* Rb7Fe2F11 in C2/m: r²SCAN+U V/N 19 Å3/atom
* VMnRhGa in I-4m2: DFT (r2SCAN) V/N 14 Å3/atom
* CsSb3F10 in Cm: DFT (r2SCAN) V/N 20 Å3/atom
* NiO in Fm-3m: PBE+U V/N 10 Å3/atom; vs lab value: volume 9.12 Å³/atom (diffraction)